{"compound": "hexagonal Co5Ge3(10-11) surface", "space_group": "P63/mcm", "system": "3.7 Å film", "method": "HSE06", "calculated band gap [eV]": 0.00}
{"compound": "cubic K2NaCrF6(110) surface", "space_group": "Fm-3m", "system": "11.7 Å film", "method": "r2SCAN+rVV10", "calculated band gap [eV]": 3.04}
{"compound": "elpasolite K2LiAlH6", "method": "HSE06", "calculated band gap [eV]": 3.49}
{"compound": "Zr2Zn3", "space_group": "Fdd2", "system": "(100) surface, 4.6 Å film", "method": "HSE06", "calculated band gap [eV]": 0.00}
{"compound": "CoNi2", "system": "(001) film, about 12 Å thick ({111} on the underlying cubic axes), with Pt for the outermost Ni", "method": "TASK", "calculated band gap [eV]": 0.00}
{"compound": "YAg8", "space_group": "I4/mmm", "system": "(110) surface, 18.6 Å film", "method": "HISS", "calculated band gap [eV]": 0.00}
{"compound": "orthorhombic NbVO4", "space_group": "Cmcm", "method": "TPSS", "calculated band gap [eV]": 0.00}
{"compound": "monoclinic BaAg2SiSe2Te2(100) surface", "space_group": "C2", "system": "11.0 Å film", "method": "r²SCAN", "remark": "doubtful: the cells may differ in a second way, such as a distortion that only some of them made, so their differences needn't come from the stated change", "calculated band gap [eV]": 1.42}
{"compound": "tetragonal Cs2TeCl4Br2(100) surface", "space_group": "I4/mmm", "system": "7.5 Å film", "method": "HSE06", "calculated band gap [eV]": 3.43}
{"compound": "monoclinic IrPdSi2(010) surface", "space_group": "P21/m", "system": "5.3 Å film", "method": "HSE06", "calculated band gap [eV]": 0.00}
{"compound": "hexagonal Li3Ba3SbBi2", "space_group": "P-62m", "method": "HSE06", "calculated band gap [eV]": 1.17}
{"compound": "tetragonal HfPt2Au(110) surface", "space_group": "P4/mmm", "system": "4.9 Å film", "method": "r²SCAN", "calculated band gap [eV]": 0.00}
{"compound": "tetragonal Pd2MgAl", "space_group": "P4/mmm", "method": "HSE06", "calculated band gap [eV]": 0.00}
{"compound": "monoclinic Y6GeTe3Se2(010) surface", "space_group": "C2/m", "system": "6.2 Å film", "method": "WC", "calculated band gap [eV]": 0.00}
{"compound": "monoclinic NbTi2Mo2S10", "space_group": "Cm", "system": "2D form, 1 layer", "method": "r2SCAN+D3(BJ)", "calculated band gap [eV]": 0.00}
{"compound": "InB3N4", "space_group": "P3m1", "system": "(11-20) surface, 6.9 Å film", "method": "r2SCAN+SOC", "calculated band gap [eV]": 0.56}
{"compound": "heterogenite (HCoO2)", "space_group": "R-3m", "system": "(10-10) face, 4.9 Å film", "method": "r²SCAN", "calculated band gap [eV]": 0.00}
{"compound": "Cs2NaFeCl6 double perovskite", "space_group": "Fm-3m", "system": "(110) surface, 14.5 Å film", "experimental value": "bulk Cs2NaFeCl6 (cubic ordered double perovskite, Fm-3m): band gap = 2.48 eV (single crystal, 90 K, optical absorption)", "method": "mBEEF", "calculated band gap [eV]": 1.18}
{"compound": "triclinic CuAg3Zn2Sn2S8", "space_group": "P1", "method": "HSE06", "calculated band gap [eV]": 0.98}
{"compound": "hexagonal SrPdAs(11-20) surface", "space_group": "P63/mmc", "system": "6.4 Å film", "method": "HISS", "calculated band gap [eV]": 0.00}
{"compound": "orthorhombic Ni4Al(001) surface", "space_group": "Imma", "system": "17.8 Å film", "method": "PBEsol", "calculated band gap [eV]": 0.00}
{"compound": "monoclinic Y4Zn2SnSiN8", "space_group": "Cm", "method": "N12-SX", "calculated band gap [eV]": 1.87}
{"compound": "tetragonal NiAu3(110) surface", "space_group": "P4/mmm", "system": "6.1 Å film", "method": "PBEsol", "calculated band gap [eV]": 0.00}
{"compound": "hexagonal TaNiGa(10-10) surface", "space_group": "P-62m", "system": "21.7 Å film", "method": "PBEsol", "calculated band gap [eV]": 0.00}
{"compound": "hexagonal NaSrBi(10-10) surface", "space_group": "P-62m", "system": "21.6 Å film", "method": "HSE06", "calculated band gap [eV]": 0.65}
{"compound": "CoPt3", "system": "(111) film, about 11 Å thick, with Fe for the outermost Co", "method": "r²SCAN", "calculated band gap [eV]": 0.00}
{"compound": "orthorhombic potassium cuprate(III)", "space_group": "Cmcm", "system": "(100) face, 8.9 Å film", "method": "HSE06", "calculated band gap [eV]": 2.49}
{"compound": "LaRhGe", "system": "film with its surfaces parallel to the (11-20) planes, about 8 Å thick (on the ordered crystal's own axes), with Sn for the outermost Ge", "method": "r²SCAN", "calculated band gap [eV]": 0.00}
{"compound": "half-Heusler NbCoGe", "method": "HSE06", "calculated band gap [eV]": 1.67}
{"compound": "perovskite SmRhO3(100) surface", "system": "5.7 Å film", "method": "HSE06", "calculated band gap [eV]": 1.50}
{"compound": "B5N4P", "space_group": "Imm2", "method": "PBEsol", "calculated band gap [eV]": 0.15}
{"compound": "trigonal Ba6NiAu", "space_group": "P-31c", "method": "HSE06", "calculated band gap [eV]": 0.00}